Calculated properties

Calculations on L12 Pt3In (Pm-3m) with rev-vdW-DF2 (remark: without LO-TO splitting) yield a maximum zone-center phonon frequency (no LO-TO splitting) of 181 cm⁻¹.
With PET-OMAD-S (machine-learned potential), we obtain for monoclinic Cd₃Zn₃S₂Te₄ (Cm, monoclinic) (ε_biax = +1% in the (001) plane) a lowest ω_opt(Γ) (< 0 if imaginary) of 22.83 cm⁻¹.
With PET-MAD-S 1.6 (machine-learned potential), we obtain for tetragonal YZnAsO (P4/nmm, tetragonal) an average κL at 300 K of 4.646 W/(m·K), a κL (⊥ c, 300 K) of 5.742 W/(m·K), a c-axis component of the lattice thermal conductivity tensor at 300 K of 2.453 W/(m·K) and an average κL at 300 K (isotopically pure) of 4.667 W/(m·K).
Calculations on cubic ZrMoCo₄ (F4̄3m, cubic) with PBEsol yield a density of electronic states g(E) within roughly 0.2 eV on either side of the Fermi level of 1.651 states/eV per atom, a direction-averaged Drude plasma frequency of 2.997 eV and a product of resistivity and electron mean free path, averaged over directions of 10.09 10⁻¹⁶ Ω m².
Calculations on orthorhombic Mn₃Mo (Immm, orthorhombic) with TM yield a density of electronic states g(E) within roughly 0.2 eV on either side of the Fermi level of 1.040 states/eV per atom, an average Fermi velocity of 2.897 10⁵ m/s, an electron spin polarization in an energy window around EF of 40.03 % and a maximum spin magnetic moment on a single atom of 1.772 Bohr magnetons.
With HSE06, we obtain for monoclinic Mg₃Nb₂O₈ (C2/m, monoclinic) (uniaxial strain ∥ [001]: -4.5%) a lattice parameter a of 10.51 Å, a b of 6.163 Å, a c-axis lattice parameter of 4.946 Å, a volumetric mass density of 4.288 g/cm3, an average nearest-neighbor distance of 1.888 Å and a shortest Nb–neighbor distance in the first coordination shell of 1.820 Å.
With PBEsol, we obtain for rhombohedral Ca₂BiIO₆ (R3, rhombohedral) an εs of 26.5.
Calculations on cubic Ba₂ZrPdO₆ (Fm3̄m, cubic) with r2SCAN (remark: without LO-TO splitting) yield a maximum zone-center phonon frequency (no LO-TO splitting) of 752 cm⁻¹.
With PBEsol, we obtain for rock-salt NaF (ε_biax = +3% in the (111) plane) (remark: doubtful; without LO-TO splitting) a maximum zone-center phonon frequency (no LO-TO splitting) of 231 cm⁻¹. In experiments on unstrained NaF (Fm-3m), the highest zone-centre phonon is 250.5 cm⁻¹.
With OFR2, we obtain for L12 NiAu3 (Pm-3m) a density of electronic states g(E) within roughly 0.2 eV on either side of the Fermi level of 0.741 states/eV per atom and a ΔE (vs. P4/mmm phase) of 54.56 meV per atom.
With r2SCAN, we obtain for rhombohedral Sr₂LiO₂Br (R3̄m, rhombohedral) a calculated minimum vertical band gap of 3.835 eV.
Calculations on tetragonal Sn₂Si₃C₄Ge (I4̄m2, tetragonal) with TM yield a volume per atom of 14.1 A^3/atom.
With SG4, we obtain for tetragonal TiPtO₄ (I4₁md, tetragonal) a volume per atom of 10.7 A^3/atom.
With PBEsol, we obtain for LaY2Sn (P4/mmm) a bulk modulus of 41 GPa.
With PET-OMat-S (machine-learned potential), we obtain for cubic HfNbV₄ (F4̄3m, cubic) an E_f of -0.02 eV atom⁻¹.
Calculations on orthorhombic InBP₂ (Pmc2₁, orthorhombic) with TPSS (remark: doubtful: the gap is so narrow that the bands may be crossed or inverted) yield a calculated energy gap of 0.09 eV.
Calculations on monoclinic ordered Si₀.₅Ge₀.₁₂₅Sn₀.₃₇₅ (P2, monoclinic) (uniaxial strain ∥ [001]: +2.4%) with HSE12s yield an E_strain of 4.182 meV per atom and a uniaxial tensile stress (negative in compression) of 2.229 GPa.
With HSE06, we obtain for TaPtCu4 (F-43m) a density of electronic states g(E) within roughly 0.2 eV on either side of the Fermi level of 0.382 states/eV per atom, an arithmetic mean of the Voigt and Reuss shear moduli of 92.31 GPa, a Hill Young's modulus EH of 240.3 GPa, an elastic constant C11 of 328.8 GPa, an elastic constant C12 of 138.9 GPa and an elastic constant C44 of 90.60 GPa.
Calculations on Mn2SiSe4 (Cmmm) with r2SCAN yield a calculated energy gap of 0.00 eV.
Calculations on orthorhombic CdZn₃SeTe₃ (Amm2, orthorhombic) (ε_biax = +1% in the (010) plane) with PBEsol yield a volume per atom of 28.3 A^3/atom.
With PBEsol0, we obtain for monoclinic ScSeF (C2/m, monoclinic) (ε_biax = +0.75% in the (001) plane) a calculated energy gap of 3.32 eV.
Calculations on tetragonal Cd₄SeSPo₂ (I4̄, tetragonal) with rSCAN yield an E_f of -0.54 eV atom⁻¹.
Calculations on hexagonal MnCo (P6̄m2, hexagonal) with r2SCAN yield an elastic constant C13 of 166.9 GPa, an elastic constant C33 of 581.9 GPa, an elastic constant C44 of 152.5 GPa, an isotropic Poisson ratio (VRH) of 0.289, an isotropic aggregate VP of 7.317 km s⁻¹ and a S-wave velocity of the polycrystalline material of 3.988 km s⁻¹.
With AM05, we obtain for monoclinic InB₃N₄ (Cm, monoclinic) (biaxially strained by +1% in the (001) plane, cell otherwise fixed) a calculated minimum vertical band gap of 0.659 eV.
With LDA, we obtain for cubic B₄As₃P (P4̄3m, cubic) a calculated energy gap of 1.10 eV.
With PBEsol, we obtain for hexagonal AlZr₆Sn (P6̄m2, hexagonal) (fixed MgZr₆Sn cell) a resistivity ρ at 300 K of 80.4 uOhm cm.
Calculations on Li2ZnSnSe2Te2 (C2) with LDA (remark: doubtful) yield an electron effective mass of 0.13 m_e.
Calculations on SrCu2SiSSe3 (P1) with HSE06 yield a volume per atom of 23.2 A^3/atom.
Calculations on Sr3Bi2Se6 (R-3m) (-1.5% uniaxial strain along [1-100]) with HISS yield a calculated minimum vertical band gap of 1.498 eV.
Calculations on tetragonal Zr₆CB₅ (P4/mmm, tetragonal) with PBEsol yield a density of electronic states g(E) within roughly 0.4 eV on either side of the Fermi level of 0.538 states/eV per atom, an arithmetic mean of the Voigt and Reuss shear moduli of 94.14 GPa, a Hill Young's modulus EH of 240.1 GPa, an elastic constant C11 of 297.7 GPa, an elastic constant C12 of 163.0 GPa and an elastic constant C13 of 69.91 GPa.
Calculations on BaPdTe (I41md) with N12 yield a volume per atom of 28.6 A^3/atom.
Calculations on rhombohedral ordered Mg₀.₇₅Zn₀.₂₅Se (R3̄m, rhombohedral) with PBEsol (remark: doubtful) yield an εs of 26.1.